Simulation summary

orthoferrosilite (ferrous metasilicate) by r²SCANh => computed energy gap 2.49 eV
chromium(III) oxychloride in Pmmn, #59 by SCAN => incompressibility 39 GPa; vs observed: bulk modulus 29 GPa (orthorhombic FeOCl-type layered ambient phase, single crystal, single-crystal x-ray diffraction in diamond anvil cell)
Bi3CsSe5 in Pnma, #62 by PBE0 => cell volume per atom 33.4 Å3/atom; vs observed: volume 32.86 Å³/atom (293 K, diffraction)
NbN in Fm-3m by B3LYP => cell length a 4.433 angstrom; vs observed: a = 4.41 Å (NaCl type (B1))
CaSiN2 in Pbca by DFT (r2SCAN) => cell length a 5.121 angstrom, unit cell dimension b 10.196 angstrom, c 14.788 angstrom; vs observed: a = 5.123, b = 10.207, c = 14.823 Å (150 K, diffraction, on the paper's own axes)
ferberite (iron(II) tungstate) by PET-OMATPES (a learned potential that was trained on r²SCAN), at its own relaxed structure and not DFT's => formation energy per atom -2.01 eV per atom; vs observed: formation enthalpy -1.9951 eV/atom (298 K)
vacancy-ordered double perovskite cesium tin(IV) bromide in Fm-3m, #225 by DFT (r2SCAN) => formation energy per atom -1.45 eV per atom
La3Si2 in P4/mbm, #127 by revPBE+D3 => cell volume per atom 26.4 Å3/atom
SmAlO3 in Pnma by HSEsol => ε(0) 17.9; vs observed: static permittivity 19
farringtonite trimagnesium phosphate in P2_1/c, #14 by r²SCAN+D4 => formation energy per atom -2.90 eV per atom; vs observed: formation enthalpy -3780.7 kJ/mol (298 K)
Heusler GaNi2V by BLYP => formation energy per atom -0.21 eV per atom
T′-neodymium cuprate in I4/mmm, #139 by PBE0 => formation energy per atom -2.71 eV per atom
fcc nickel by r²SCAN+D4 => cell length a 3.468 angstrom; vs observed: a = 3.52 Å
1T-tin(IV) selenide by r²SCAN+rVV10 => formation energy per atom -0.44 eV per atom; vs observed: formation enthalpy -124.7 kJ/mol (298 K)
AlC3Ta4 MAX phase by HSE06+D3 => isotropic shear modulus 180 GPa, polycrystalline Young's modulus E 443 GPa, isotropic Poisson's ratio 0.230, c11 508 GPa, c12 176 GPa, c13 167 GPa; vs observed: shear modulus 132 GPa (β, 413 MAX phase), Young's modulus 324 GPa, Poisson's ratio 0.23 (β)
BWO in Pca2_1, #29 by rev-vdW-DF2 => formation energy per atom -1.85 eV per atom; vs observed: formation enthalpy -1441 kJ/mol, or -1.659 eV/atom (oxide-melt solution calorimetry)
BaF4Fe in Cmc2_1, #36 by r²SCANh => cell length a 4.280 angstrom, unit cell dimension b 14.831 angstrom, c 5.701 angstrom; vs observed: a = 4.24 Å (on the paper's own axes)
wurtzite zinc(II) oxide in P6_3mc, #186 by DFT (r2SCAN) => computed energy gap 1.24 eV; vs observed: band gap 3.3 eV (298 K)
diamond cubic Si in Fd-3m by r²SCAN+D4 => vL 9.03 km s⁻¹, shear wave velocity 5.44 km s⁻¹, characteristic Debye temperature Θ 657 K; vs observed: longitudinal speed of sound 8.98 km/s (cubic, 0 K), transverse speed of sound 5.32 km/s (298 K, quasi-isotropic), Debye temperature 625 K (diamond, mean value)
YNi2B2C in I4/mmm by RPBE => formation energy per atom -0.49 eV per atom
hcp scandium by hybrid DFT (HSE06) => cell length a 3.294 angstrom, c 5.340 angstrom; vs observed: a = 3.308, c = 5.267 Å (hcp, 298 K)
lutetium manganite in P6_3cm, #185 by LAK => Mn spin moment 3.25 μB; vs observed: ordered moment 3.3 μB (for Mn, 10 K, neutron powder diffraction)
bcc tungsten by PBE+D3 => c33 549 GPa, c44 156 GPa, c66 156 GPa; vs observed: C44 161 GPa (cubic, single crystal, 298 K, adiabatic)
h-terbium indate by vdW-DF-cx => cell length a 6.305 angstrom, c 12.276 angstrom; vs observed: a = 6.309, c = 12.307 Å (273 K, diffraction)